Calculated properties

According to vdW-DF3-opt2, L21 Ni2MnGa has a magnetic moment of 1.01 μB/atom. Experiment gives it a saturation moment per atom of 1.05 μB.
At the DFT (PBE) level, TlAgTe2 [I-4m2] shows a mean atomic volume of 30.2 Å³/atom. In the lab, TlAgTe2 (I-4m2) shows a volume of 29.23 Å³/atom (diffraction).
At the r2SCAN meta-GGA level, wurtzite cadmium selenide [P63mc] shows a mean atomic volume of 28.8 Å³/atom. When it is measured, the volume is 28.05 Å³/atom (diffraction).
At the mBJ level, Gd4GaSbS9 [Aea2] (at the r2SCAN geometry) shows a calculated minimum direct band gap of 1.58 eV. Experiment gives it a band gap of 2.41 eV (orthorhombic).